Computed values

Formula  Space group  Functional  Volume [Å3/atom]  lab value
rock-salt tin telluride  -  PBEsol  31.1  volume = 31.45 Å³/atom (diffraction)
In4GaAsPSb3  Cm, #8  PBEsol  30.1  -
MgCd2Zn3O6  R3, #146  PBEsol  13.1  -
InGa2AlSb2As2  Cm, #8  LDA  26.2  -
fluorite-type AuGa2  -  PBEsol  18.8  volume = 18.57 Å³/atom (diffraction)
Sr2TiSnO6  I4/m, #87  PET-MAD-S 1.6 (machine-learned potential)  12.6  -
BiRuO3  R3c, #161  MACE-MPA-0 (machine-learned potential)  12.8  -
CoNi2Si6  Immm, #71  SevenNet-0 (machine-learned potential)  13.2  -
Ni3P2Cl2  C2/m  PET-OMat-S (machine-learned potential)  15.1  -
Zn6SeSTe4  C222, #21  PBE  26.8  -
Ba2LaPO6  Fm-3m, #225  r2SCAN  14.0  -
3R-MoSe2  R3m  PBE+D3(BJ)  19.7  -
Cd6S5Te  P1  BLYP+D3  27.1  -
CdAg  R-3m  PBE  19.4  CdAg (Pm-3m): volume = 18.46 Å³/atom (diffraction)
W3CrO12  Pmm2, #25  PET-MAD-S 1.6 (machine-learned potential)  13.6  -
RbK2B2Ta3O12  Amm2  PBEsol  13.2  -